According to r2SCAN+rVV10, GaBN2 (space group Aem2) has a volume of 11 Å³/atom.
According to DFT (PBEsol), YSc2Hf3C5N (space group P1) has a volume of 13 Å³/atom.
According to r2SCAN+rVV10, SnSTe (space group P2/m) has a volume of 28 Å³/atom.
According to optB88-vdW, KCu3S2 (space group R-3m) has a volume of 19 Å³/atom. Measurements on KCu3S2 (C2/m) find a volume of 18.23 Å³/atom (diffraction).
At the SOGGA level, CdBH5 (space group C2/c) (-1.5% biaxial strain in the (001) plane) shows a volume of 9 Å³/atom.
According to WC, VTi2Si3C6 (space group P3m1) (at 6 GPa) has a volume of 11 Å³/atom.
At the r2SCAN+D3(BJ) level, W3ZrS6Te2 (space group Imm2) (-1% uniaxial strain along [001]) shows a volume of 21 Å³/atom.
According to HSE06 hybrid DFT, ScV2B6 (space group P6/mmm) has a volume of 8 Å³/atom.
According to DFT (PBEsol), GeSe2 (space group P3121) has a volume of 26 Å³/atom.
According to PET-OMat-S (machine-learned potential), MgSn2HgSe4 (space group P2/m) has a volume of 25 Å³/atom.
According to DFT (PBEsol), rock-salt thallium chloride (space group Fm-3m) (-1% biaxial strain in the (110) plane) has a volume of 31 Å³/atom. Experiment gives unstrained TlCl (Pm-3m) a volume of 29.68 Å³/atom (diffraction).
At the DFT-LDA level, Pb3Zn2S5 (space group I4/mmm) shows a volume of 21 Å³/atom.